Calculated properties

AgCuK₄P₂ (C2/m) (under biaxial strain of +1.5% in the (100) plane) was studied in DFT (PBE), where its hole effective mass mh* harmonically averaged over directions equals 1.881 mₑ.
Cr₄GaSe₈ (F4̄3m) was studied in DFT (PBEsol) (remark: doubtful), where its average DOS within approximately ±0.4 eV of the Fermi level equals 0.406 states/eV per atom and its spin polarization near the Fermi level equals -35.23 %.
Li₂NbO₆V (R3̄) (at the lattice parameters of Li₂TaNbO₆) was studied in DFT (PBEsol), where its computed direct band gap equals 1.282 eV.
Within DFT (PBEsol), chalcopyrite CGSe (under biaxial strain of -1.6% in the (001) plane) is found to have a lattice strain perpendicular to the (001) planes of 1.953 %.
Within SevenNet-0+D3(BJ) (machine-learned potential), ZnIn₂Se₄ (zinc indium selenide) (Ama2) is found to have a volume of 26.8 Å³ per atom. When ZnIn2Se4 (I-4) is measured, the volume is 26.60 Å³/atom (diffraction).
Within GFN1-xTB (tight binding), ordered W₀.₂₅Mo₀.₇₅S₂ (Imm2) (under biaxial strain of -1% in the (010) plane) (remark: doubtful: it relaxed to a cell whose proportions differ from the given one's by over 8%) is found to have an energy relative to the unstrained structure of 2.195 meV per atom and an average of the two in-plane principal stresses (tension taken as positive) of -2.057 GPa.
ordered Ge₀.₁₂₅Si₀.₈₇₅C (P3m1) (+1% strain applied along the [0001] axis) was studied in DFT (r2SCAN), where its hole effective mass mh* harmonically averaged over directions equals 0.588 mₑ, its energy relative to the unstrained structure equals 1.787 meV per atom and its stress along the uniaxial loading direction (positive for tension) equals 5.408 GPa.
Within DFT (PBEsol), BiIn₂O₆Y (P3̄m1) ((0001)-plane biaxial strain: +4.5%, cell clamped out of plane) is found to have a hole effective mass mh* harmonically averaged over directions of 1.681 mₑ and an average of the two in-plane principal stresses (tension taken as positive) of 12.15 GPa.